{"formula": "BeZnSi₂Sb₄", "sg": "I4̄", "xc": "optB88-vdW", "formation energy per atom [eV atom⁻¹]": 0.06}
{"formula": "Ag₃CuAl₂", "sg": "Pm", "xc": "PBEsol", "room-temperature resistivity [uOhm cm]": 7.0}
{"formula": "Si₃Ge", "sg": "C2/m", "xc": "GFN1-xTB (tight binding)", "frequency of the lowest Γ-point optical mode (negative values denote imaginary frequencies) [cm^-1]": 72.68}
{"formula": "Pt2Pd3", "sg": "I4/mmm", "case": "+1.5% biaxial strain in the (110) plane, other dimensions held", "xc": "HSE06", "density of states within about 0.2 eV of the Fermi energy [states/eV per atom]": 1.370, "ΔE vs. the undeformed cell [meV per atom]": 8.580, "mean in-plane normal stress in the tension-positive convention [GPa]": 5.890}
{"formula": "A15 V3Si", "sg": "Pm-3n", "case": "-0.8% uniaxial strain along [111]", "xc": "rMS-RPBEl", "V/N [Å3/atom]": 12.9, "measured": "unstrained V3Si (Pm-3n): volume = 13.24 Å³/atom (diffraction)"}
{"formula": "chalcopyrite zinc germanium phosphide", "sg": "I4̄2d", "xc": "r2SCAN", "V/N [Å3/atom]": 19.9, "measured": "volume = 20.05 Å³/atom (diffraction)"}
{"formula": "SnGeTe2", "sg": "Pm", "xc": "rVV10", "V/N [Å3/atom]": 34.5}
{"formula": "Sr₃Hf₂PbO₉", "sg": "P3̄m1", "xc": "r²SCAN+rVV10", "electron band mass [m_e]": 0.52}
{"formula": "LaAl2LuO6", "sg": "P3m1", "xc": "r2SCAN", "frequency of the lowest Γ-point optical mode (negative values denote imaginary frequencies) [cm^-1]": 46.91, "average high-frequency dielectric constant": 3.877, "directionally averaged long-wavelength refractive index": 1.969, "birefringence n∥ − n⊥ relative to the optic axis": -0.114}
{"formula": "BeAu₂SiS₄", "sg": "I4̄", "xc": "r²SCAN+SOC", "electron band mass [m_e]": 0.22}
{"formula": "antiperovskite Sc3InN", "sg": "Pm-3m", "case": "-3% uniaxial strain along [111]", "xc": "PET-MAD-S 1.6 (machine-learned potential)", "frequency of the lowest Γ-point optical mode (negative values denote imaginary frequencies) [cm^-1]": 149.5}
{"formula": "CaTlSCl", "sg": "R3m", "xc": "r²SCAN+rVV10", "highest Γ-point phonon frequency of the simulation cell [cm^-1]": 264.1}